Calculated properties

Formula  Symmetry  Case  Method  Remark  Volume [Å³/atom]  experiment
La5Pb3  P63/mcm  -  PET-MAD-S 1.6 (machine-learned potential)  -  35.2  -
CdZnSn<sub>2</sub>O<sub>6</sub>  R3, no. 146  R3-ordered, unlike-pair fraction 50%  r2SCAN+rVV10  -  12.1  -
Fe  Fm-3m, no. 225  moments aligned ferromagnetically  DFT (PBE)  doubtful  10.6  Fe (Fm-3m): volume = 11.58 Å³/atom (diffraction)
hexagonal antiperovskite NaBa<sub>3</sub>N  -  -  PET-OMat-S (machine-learned potential)  -  43.7  -
BiSbS<sub>3</sub>  Immm, no. 71  at 2 GPa  DFT (LDA)  doubtful: it relaxed to a cell whose proportions differ from the given one's by over 8%  22.9  -
zincblende SnC  -  uniaxial strain ∥ [110]: +1.6%  PET-MAD-S 1.6 (machine-learned potential)  -  16.2  -
HfZrN  Cmmm, no. 65  -2.4% (100) biaxial strain  DFT (PBE)  -  15.4  -
TaAg3  Pm-3m  -  DFT (PBE)  -  18.1  -
GaSc<sub>3</sub>N<sub>4</sub>  Pmmm, no. 47  -  DFT (PBE)  -  11.2  -
Pd2GeSi  P21  -1.5% biaxial strain in the (100) plane  PET-OMAD-S (machine-learned potential)  doubtful: it relaxed to a cell whose proportions differ from the given one's by over 8%  14.7  -
Ge<sub>3</sub>Si<sub>3</sub>N<sub>8</sub>  C2, no. 5  +0.8% (001) biaxial strain  DFT (PBEsol)  -  10.6  -
AlB<sub>2</sub>As<sub>3</sub>  P-6m2, no. 187  -  DFT (LDA)  -  17.2  -
SiSe<sub>2</sub>  P3<sub>1</sub>21, no. 152  -  PET-OMat-S+D3(BJ) (machine-learned potential)  -  24.5  SiSe2 (Ibam): volume = 28.25 Å³/atom (diffraction)
Ir<sub>5</sub>CoAl<sub>6</sub>  Cmmm, no. 65  uniaxial strain ∥ [100]: +1%  DFT (PBE)  -  13.5  -
HgZnS<sub>2</sub>  P6<sub>3</sub>mc, no. 186  uniaxial strain ∥ [11-20]: +1.6%  DFT (r2SCAN)  -  22.7  -
BaPbSn<sub>2</sub>O<sub>6</sub>  P4/mmm, no. 123  uniaxial strain ∥ [110]: -2%  SevenNet-l3i5 (machine-learned potential)  -  14.2  -
Zn<sub>5</sub>S<sub>3</sub>Te<sub>2</sub>  R3m, no. 160  uniaxial strain ∥ [11-20]: -3%  DFT (LDA)  -  21.7  -
Zn3SiGe2N6  C2/m  -  DFT (LDA)  -  9.0  -
InGa<sub>3</sub>Se<sub>4</sub>  P3m1, no. 156  -  PET-MAD-S 1.6+D3(BJ) (machine-learned potential)  -  25.5  -
Fe<sub>2</sub>CoCu  P2/m, no. 10  -  EAM (force field)  -  11.6  -
Zn<sub>2</sub>SnGeO<sub>6</sub>  R3, no. 146  -  MACE-MPA-0+D3(BJ) (machine-learned potential)  -  10.6  -
Mg<sub>3</sub>Au  P6<sub>3</sub>/mmc, no. 194  -  SevenNet-l3i5 (machine-learned potential)  -  20.5  volume = 19.72 Å³/atom (diffraction)
Cd<sub>2</sub>STe  P4/mmm, no. 123  -  DFT (PBE)  doubtful  24.8  -
Ta  Im-3m, no. 229  -  DFT (PBE)  -  18.2  volume = 18.01 Å³/atom (diffraction)
MgFe<sub>3</sub>Se<sub>4</sub>  P-4m2, no. 115  moments aligned ferromagnetically  rev-vdW-DF2  -  20.3  -
NbW<sub>3</sub>Se<sub>6</sub>Te<sub>2</sub>  Pm, no. 6  uniaxial strain ∥ [010]: -1.6%  PBE+D3(BJ)  -  21.0  -
MgPb  Pmma, no. 51  uniaxial strain ∥ [010]: +2%  EAM (force field)  doubtful: it relaxed to a cell whose proportions differ from the given one's by over 8%  25.8  -
MgZnGaAl3O8  R3m  +1.6% biaxial strain in the (0001) plane  PET-OMat-S (machine-learned potential)  -  10.3  -
MoSeTe  C2/m, no. 12  -  rev-vdW-DF2  -  22.9  -
Ba<sub>2</sub>FeNbO<sub>6</sub>  P4/mmm, no. 123  uniaxial strain ∥ [001]: +3.6%  DFT (r2SCAN)  not the ground state  13.7  -
tetragonal Pb2HfNbO6  I4mm  -  SevenNet-0 (machine-learned potential)  -  14.2  -
GeSiCSn  Pmn2<sub>1</sub>, no. 31  uniaxial strain ∥ [001]: +2%  DFT (LDA)  -  17.7  -